DFT results

formula & symmetry & case & experimental value & method & remark & result \\
\hline
PdSe2 & Pa-3 & +1.5% biaxial strain in the (110) plane, other dimensions held & - & TPSS & - & density of states within about 0.4 eV of the Fermi level 0.595 states/eV per atom \\
ordered In$_{0.5}$Al$_{0.5}$P & P$\bar{4}$m2 & -2% [001] uniaxial strain & In0.5Al0.5P (alloy, F-43m): smallest direct gap 2.69 eV (film, 5 K) & GW (G0W0@PBE) & - & computed smallest direct gap 2.346 eV \\
WMnZn & Ama2 & - & - & DFT (PBE) & - & density of states within about 0.4 eV of the Fermi level 0.961 states/eV per atom \\
CuTa & Cmcm & - & - & DFT (PBEsol) & doubtful & mean Fermi velocity 3.413 10⁵ m/s \\
MnP-type nickel monosilicide & - & -3% (001) biaxial strain & - & DFT (PBEsol) & - & density of states within about 0.2 eV of the Fermi level 0.311 states/eV per atom \\
ScAlSb$_{2}$ & P4/mmm & - & - & HSE06 hybrid DFT & - & computed band gap 0.00 eV \\
Pt3NiGe2Si2 & Pm & -2.4% uniaxial strain along [001] & - & DFT (PBEsol) & - & longest distance from Si to its first shell of neighbours 2.843 Å; mean transverse strain 0.843 % \\
Mg$_{5}$ZnO$_{6}$ & Cmmm & +1% (001) biaxial strain & - & DFT (PBEsol) & - & computed smallest direct gap 3.664 eV \\
ordered Ba$_{0.5}$Ca$_{0.5}$CdO$_{2}$ & P4/mmm & - & - & MACE-MPA-0 (machine-learned potential) & - & volume 16.5 Å³/atom \\
Ga5P3As2 & R3m & -4.5% uniaxial strain along [1-100], other dimensions held & - & DFT (PBE) & - & electron effective mass 0.17 m_e \\
K$_{4}$Ni$_{8}$Ga & C2/m & - & - & DFT (PBE) & - & formation energy 0.40 eV/atom \\
NaLaBiI & P4/mmm & - & - & PET-OMat-S (machine-learned potential) & - & elastic constant C44 9.36 GPa; Poisson's ratio (Hill average) 0.277; longitudinal speed of sound in a polycrystal 3.025 km/s; transverse speed of sound in a polycrystal 1.679 km/s; elastic Debye temperature 168.0 K \\
In5PAs4 & R3m & - & - & PET-MAD-S 1.6 (machine-learned potential) & - & elastic Debye temperature 234.8 K \\
ordered In$_{0.8}$Al$_{0.2}$P$_{0.4}$Sb$_{0.6}$ & Imm2 & +1% (001) biaxial strain & - & PBE0 & - & computed smallest direct gap 1.185 eV \\
InTe (indium monotelluride) & C2/m & - & - & PBE+D3(BJ) & - & shear modulus (Hill average) 16.27 GPa; Young's modulus (Hill average) 41.36 GPa; energy relative to the P-6m2 structure -2.90 meV/atom; Poisson's ratio (Hill average) 0.271 \\
HgZnS2 & R3m & on the lattice of HgZnSe2 & - & PET-OMAD-S (machine-learned potential) & - & lowest optical phonon at the zone centre (negative if imaginary) 47.39 cm⁻¹ \\
HgMn$_{2}$SSe$_{2}$ & Imm2 & - & - & MACE-MPA-0 (machine-learned potential) & - & lowest optical phonon at the zone centre (negative if imaginary) 29.77 cm⁻¹ \\
Ga2AlN3 & Immm & +1% uniaxial strain along [001], other dimensions held & Ga2AlN3 (alloy, P63mc): band gap 4.09 eV (film, photoluminescence peak) & r2SCAN+D3(BJ) & - & computed band gap 1.81 eV \\
ZrTaCoSi$_{2}$ & I$\bar{4}$m2 & -1% (001) biaxial strain & - & DFT (PBEsol) & - & density of states within about 0.2 eV of the Fermi level 0.723 states/eV per atom; spin polarisation near the Fermi level 0.30 %; largest spin moment on one atom 1.083 μB \\
MoSiC$_{2}$ & P$\bar{4}$m2 & - & - & r2SCAN meta-GGA & - & volume 11.7 Å³/atom \\
C (carbon) & R$\bar{3}$ & - & C (Fd-3m): volume 5.67 Å³/atom (diffraction) & PET-OMat-S (machine-learned potential) & - & volume 5.7 Å³/atom \\
Ti4VCN4 & R3m & -0.75% biaxial strain in the (0001) plane & - & SevenNet-l3i5 (machine-learned potential) & - & volume 9.5 Å³/atom \\
Cd$_{3}$Zn$_{3}$S$_{5}$Se & P3m1 & - & - & DFT (PBEsol) & - & hole mass (harmonic mean over directions) 0.344 m_e \\
2H-silicon & - & - & Si (Fd-3m): volume 20.02 Å³/atom (diffraction) & DFT-LDA & - & volume 19.9 Å³/atom \\